Computed values

Within PBE, Zr substituting for Ti (site 3 of 3) in TiCu (Amm2) (16.7% Zr) is found to have a density of states within about 0.4 eV of the Fermi level of 0.996 states/eV per atom.
Within PBE, HfNbO4 (Pc) is found to have a volume of 11 Å³ per atom.
Within PBEsol, the (100) surface of LaAgOS (lanthanum silver oxysulfide) (No. 129) (4.0-Å-thick slab) is found to have an electron affinity of 3.4 eV.
Within PBEsol, a neutral S vacancy in a sheet of HfS2 (36-atom cell) is found to have a work function of 5.0 eV.
Within r2SCAN, Cl2N2TiZr (No. 10) is found to have an electron effective mass of 1.23 electron masses.
In the lab, undoped BaTiO3 (tetragonal, P4mm) shows a band gap of 3.3 eV. A neutral O vacancy (next to 1 Ti) in BaTiO3 (Amm2) (30-atom cell) was studied in revPBE (remark: doubtful: the moment doesn't fit the electron count, so bands are partly filled on this k-mesh), where its calculated widest gap near the Fermi level equals 2.079 eV and its calculated gap between filled and empty levels equals 0.000 eV.
A neutral missing O atom (site 2 of 5) in MgO5Zn4 (No. 160) (30-atom supercell, elemental reference states) was studied in PBE, where its formation energy equals 5.2 eV.
Measurements on bulk InSb (F-43m) find a band gap of 0.17 eV (298 K, direct). The (110) surface of InSb (indium monoantimonide) (9.1-Å-thick slab) was studied in LDA, where its calculated band gap equals 0.7 eV.
Experiment gives ZrCl4 (P2/c) a volume of 27.82 Å³/atom (diffraction). Within PET-MAD-S 1.6+D3(BJ) (machine-learned potential), ZrCl4 (zirconium chloride) (No. 13) is found to have a volume of 27 Å³ per atom.
Within PBEsol, a (11-20)-oriented Mg3O4Zn surface (No. 166) (6.0-Å-thick slab) is found to have an electron affinity of 3.3 eV.
A neutral missing C atom in CGe3Si2 (No. 44) (30 atoms/cell) was studied in GFN1-xTB (tight binding), where its density of states within about 0.4 eV of the Fermi level equals 0.182 states/eV per atom.
Within PBEsol, a (010)-oriented N3NbTiZr surface (No. 44) (6.6-Å-thick slab) is found to have a mean distance to the nearest neighbour of 2.108 Å, a distance between the film's outermost nuclei of 4.596 Å and a shortest distance between two atoms of 2.007 Å.
a (001)-oriented η-N3Ta2 surface (8.1-Å-thick slab) was studied in PBEsol, where its density of states within about 0.2 eV of the Fermi level equals 0.218 states/eV per atom.
Within optB88-vdW, a (10-10)-oriented AgMgY surface (No. 189) (6.5-Å-thick slab) is found to have a calculated band gap of 0.0 eV.
A Zn dopant on a Pt site (site 1 of 3) in AlPt3 (No. 127) (4.17% Zn-doped) was studied in r2SCAN (remark: doubtful: the cells may differ in a second way, such as a distortion that only some of them made, so their differences needn't come from the stated change), where its mean distance from the doped site to its 12 nearest neighbours equals 2.775 Å.
Within PBEsol, a (010)-oriented Si4TiW surface (No. 38) (10.0-Å-thick slab) is found to have a density of states within about 0.2 eV of the Fermi level of 0.578 states/eV per atom.
Within MACE-MPA-0+D3(BJ) (machine-learned potential), Ti substituting for Sb (3-fold site) in Sb2SSeI2 (P21/m) (1 in 8) is found to have a substitution energy of -1.6 eV.
Within PBEsol, a (100)-oriented B19 PtTi surface (No. 51) (13.7-Å-thick slab) is found to have a work function of 4.2 eV.
Within PBE, Br12Cs3Pb4Tl (No. 6) (remark: doubtful: the cell and its end members may not have kept one structure) is found to have an energy of mixing from CsPbBr3 and TlPbBr3 in the Pnma structure of 1.728 meV/atom.
Within r2SCAN, a (001) film of MgS (about 10 Å thick) is found to have an electron affinity of 2.2 eV.
a (111)-oriented A15 wolfram surface (4.0-Å-thick slab) was studied in PBEsol, where its mean distance to the nearest neighbour equals 2.562 Å, its distance between the film's outermost nuclei equals 2.309 Å and its shortest distance between two atoms equals 2.524 Å.
When undoped Si3N4 (amorphous) is measured, the band gap is 5.0 eV (approximate value). An O dopant on a N site (site 2 of 2) in β-trisilicon tetranitride (1 in every 24 substituted) was studied in LAK, where its calculated widest gap near the Fermi level equals 5.030 eV and its calculated gap between filled and empty levels equals 0.000 eV.
Within PBE+D3(BJ), the (001) surface of AlCu (Pmmn) (5.2 Å film) is found to have a density of states within about 0.2 eV of the Fermi level of 0.334 states/eV per atom.
As measured, bulk SnS (orthorhombic, Pnma) has a band gap of 1.11 eV (single crystal, 77 K, indirect, optical absorption). Within PBEsol, the (010) surface of SnS (Pnma) (6.0 Å film) is found to have a calculated band gap of 0.7 eV.